DFT results

intermetallic NiCuIn4 (space group No. 123), pressure: 1.5 GPa by r²SCAN (remark: without LO-TO splitting) => maximum zone-center phonon frequency (no LO-TO splitting) 200 cm⁻¹
Cs2SnClBr5 (space group I4mm) by r²SCAN (remark: without LO-TO splitting) => maximum zone-center phonon frequency (no LO-TO splitting) 272 cm⁻¹
intermetallic Ta6AgPd3 (space group No. 38), same cell size and shape as Ta6AgAu3 by PET-OMAD-S (machine-learned potential) (remark: without LO-TO splitting) => maximum zone-center phonon frequency (no LO-TO splitting) 169 cm⁻¹
zinc-blende ZnS (space group F-43m), -0.8% biaxial strain in the (110) plane by PET-MAD-S 1.6 (machine-learned potential) (remark: without LO-TO splitting) => maximum zone-center phonon frequency (no LO-TO splitting) 284 cm⁻¹; vs experimental value: unstrained ZnS (F-43m): highest zone-centre phonon = 277 cm⁻¹ (Raman scattering at room temperature)
L12 FePd3, (110)-plane biaxial strain: +1.5% by r²SCAN (remark: without LO-TO splitting) => maximum zone-center phonon frequency (no LO-TO splitting) 222 cm⁻¹
calcium zirconium trioxide (CaZrO3) (space group No. 148) by r²SCAN (remark: without LO-TO splitting) => maximum zone-center phonon frequency (no LO-TO splitting) 654 cm⁻¹
LiYPdSi (space group F-43m) by PET-OMat-S (machine-learned potential) (remark: without LO-TO splitting) => maximum zone-center phonon frequency (no LO-TO splitting) 348 cm⁻¹
HgPbSn2S3Se (space group No. 6) by PBEsol (remark: without LO-TO splitting) => maximum zone-center phonon frequency (no LO-TO splitting) 242 cm⁻¹